hafnium niobium titanium oxide HfNbTi$_2$O$_8$ (#35), +3% shear strain between [100] and [001] / WC / net moment 0.0 μB per atom
sodium yttrium fluoride NaYF$_4$ (#166) / SCAN / energy of formation -4.0 eV per atom [lab value: NaYF4 (alloy, P-6): formation enthalpy -2311 kJ/mol (298 K, oxide melt solution calorimetry)]
GeSb$_2$Te$_4$, two-dimensional crystal, +1% uniaxial strain in its plane, at right angles to a shortest lattice vector, other dimensions held / rSCAN / energy relative to the unstrained cell 0.541 meV/atom / uniaxial stress, positive in tension 0.857 N/m
TiSSe, two-dimensional crystal / DFT-PBEsol / calculated smallest direct gap 0.774 eV